Simulation summary

Task: estimate the PBEsol result for Pd2CuAgSn8 [#139].
Answer: mean density of states in a window of roughly ±0.4 eV centred on EF 0.418 states/eV per atom, maximum zone-centre vibrational frequency of the computational cell 159.0 cm^-1 and excess enthalpy over a mechanical mixture of P4/mmm PdAgSn4 and P4/mmm PdCuSn4 0.429 meV/atom

Q: What does r2SCAN+SOC give for BaPdLi2 [#166]?
A: The theoretical bandgap energy is 0.00 eV.

Q: What does r2SCAN give for La4NiPt3Si4 [#5]?
A: The average volume per atom is 21.8 Å³/atom.

Task: estimate the PET-OMAD-S (machine-learned potential) result for cubic cadmium sulfide [#216] (under uniaxial strain of -1% in the [001] direction).
Answer: strain energy 0.177 meV/atom and σ (uniaxial, tension positive) -0.237 GPa

Task: estimate the r2SCAN result for AgCu2I4 [#111] (+2.4% equibiaxial strain in (001), other strain components zero).
Answer: mean density of states in a window of roughly ±0.2 eV centred on EF 0.849 states/eV per atom, strain energy 6.024 meV/atom and mean in-plane normal stress in the tension-positive convention 1.140 GPa

Q: What does PBEsol give for YCuSi [P4/nmm]?
A: The bulk modulus B0 is 103 GPa.

Q: What does r2SCAN+rVV10 give for Ta5Pd2 [#139]?
A: The mean density of states in a window of roughly ±0.2 eV centred on EF is 0.788 states/eV per atom.

Q: What does PBEsol give for La4Pt4Sb3As [#44]?
A: The average volume per atom is 23.9 Å³/atom.

Task: estimate the r2SCAN result for CaMgSn [Pnma] (remark: without LO-TO splitting).
Answer: ω_max(Γ) 251 cm^-1

Q: What does TASK give for MgPb2HgTe4 [#6]?
A: The hole effective mass (harmonic mean over directions) is 0.301 m0.

Q: What does PET-OMat-S (machine-learned potential) give for NaLi2As [#160]?
A: The shear modulus (VRH average) is 16.11 GPa, the E_Hill is 38.78 GPa, the elastic stiffness c11 is 72.41 GPa, the elastic stiffness c12 is 12.88 GPa, the elastic stiffness c13 is 2.41 GPa and the elastic stiffness c33 is 33.29 GPa.

Q: What does HSE06 give for Zn3WN4 [#121]?
A: The theoretical bandgap energy is 3.34 eV.
Experiment gives Zn3WN4 (Pmn21) a band gap of 4.0 eV (powder, diffuse reflectance).